## Co2Ni2Si5Zr3 (space group Pmm2)
DFT-r2SCAN results
density of states N(E) averaged over approximately E_F ± 0.4 eV: 0.353 states/eV per atom

## ordered BaZr0.5Ti0.5O3 (space group P4/mmm)
DFT-PBE results
calculated energy band gap: 1.8 eV
measured: BaZr0.5Ti0.5O3 (alloy, Pm-3m): band gap 3.3 eV (diffuse reflectance)

## CdF12K4Ni3 (space group R-3m)
PBE+U results
largest on-site spin moment: 1.830 Bohr magnetons

## AlGa3N4 (space group P3m1), -2.25% uniaxial strain along [11-20], other dimensions held
HSE06@PBE results
calculated smallest valence-to-conduction band gap at the same k-point: 3.711 eV
measured: AlGa3N4 (alloy, P63mc): band gap 3.95 eV (film, 106 nm, 300 K, spectroscopic ellipsometry)

## TaNb2WRu2 (space group P4mm)
DFT-PBEsol results
single-crystal elastic constant C33: 392.7 GPa
single-crystal elastic constant C44: 86.03 GPa
ν (Hill average): 0.356
aggregate compressional wave velocity V_P: 5.297 km s⁻¹
transverse elastic wave velocity in the polycrystal: 2.505 km s⁻¹
Θ_D (elastic): 334.1 K

## ordered Sn0.125Si0.375Ge0.5 (space group P-43m), ε_biax = -0.75% in the (111) plane
GFN1-xTB (tight binding) results
mean atomic volume: 24 Å³/atom

## ordered WSe1.5S0.5, 2D sheet, uniaxially strained by +3% along a shortest lattice vector
DFT-PBE results
E_vac − E_VBM: 5.3 eV

## AgBr2Na (space group P4/mmm)
DFT-PBEsol results
single-crystal elastic constant C13: 22.57 GPa
single-crystal elastic constant C33: 63.08 GPa
single-crystal elastic constant C44: 8.69 GPa
ν (Hill average): 0.348
aggregate compressional wave velocity V_P: 3.216 km s⁻¹
transverse elastic wave velocity in the polycrystal: 1.555 km s⁻¹